Simulation summary

| crystal | space group | system | method | remark | result | expt. |
|---|---|---|---|---|---|---|
| Ga2Se2Te | R-3m | -0.5% biaxial strain in the (0001) plane | r²SCAN+rVV10 | without LO-TO splitting | top zone-centre optical mode 239 cm-1 | - |
| ScNiCu | Cmcm | - | N12 | - | DOS near EF (about ±0.2 eV) 0.718 states/eV per atom | - |
| IrLaH6 | R-3m, no. 166 | - | GGA-PBEsol | - | volume per atom 9.0 Å³ per atom | - |
| PdBaGe3 | I4mm, no. 107 | - | MS2 | - | DOS near EF (about ±0.2 eV) 0.371 states/eV per atom | - |
| SnNi2MnN | P4/mmm, no. 123 | - | MS0 | - | DOS near EF (about ±0.4 eV) 0.374 states/eV per atom; spin polarisation of the electronic states near the Fermi level 3.08 %; highest spin moment of any atom 2.927 Bohr magnetons | - |
| ZnHf2N | P6_3/mmc, no. 194 | under 1.5 GPa | rev-vdW-DF2 | - | DOS near EF (about ±0.2 eV) 0.387 states/eV per atom | - |
| LaMnAsO6 | P312 | - | r²SCAN+rVV10 | - | volume per atom 12.1 Å³ per atom | - |
| Ta2O5 | Pmmn | - | HSE | - | volume per atom 13.8 Å³ per atom | Ta2O5 (Pmmm): volume 12.73 Å³/atom (diffraction) |
| MnCuYGe2 | I-4m2, no. 119 | under uniaxial strain of +1.5% in the [110] direction | r²SCAN | - | average Poisson strain -0.402 % | - |
| SnAlNaTe4 | I-4, no. 82 | - | r²SCAN | - | average electron effective mass 0.52 m_e | - |
| In3SbS3 | Cm, no. 8 | - | GGA-PBEsol | without LO-TO splitting | top zone-centre optical mode 334 cm-1 | - |
| K3GeSe3 | C2/m | -1.2% biaxial strain in the (010) plane | r²SCAN0 | - | calculated E_gap 3.73 eV | - |
| AlMnAgTe3 | P1, no. 1 | - | optB86b-vdW | doubtful: it includes the strain energy of another functional's geometry | enthalpy of formation -0.18 eV atom⁻¹ | - |
| Cd8S6SeTe | R3m | +1% uniaxial strain along [0001] | r²SCAN | - | lattice constant a 4.223 Å; cell parameter along the c axis 83.98 Å; calculated density 4.987 g cm⁻³; mean nearest-neighbour distance 2.579 Å; d_min(Se–first shell) 2.632 Å; maximum first-shell bond length around selenium 2.639 Å | - |
| CaSr2SbBr2Cl | P4/mmm, no. 123 | - | GGA-PBEsol | - | harmonic mean of the directional hole effective masses 0.301 m_e; isotropic shear modulus μ (Hill approximation) 18.85 GPa; Hill-averaged Young's modulus 46.87 GPa; elastic constant C11 71.67 GPa; elastic constant C12 7.82 GPa; elastic constant C13 8.25 GPa | - |
| Al2In4PAs5 | P3m1, no. 156 | - | PBEsol+D3(BJ) | - | harmonic mean of the directional hole effective masses 0.120 m_e | - |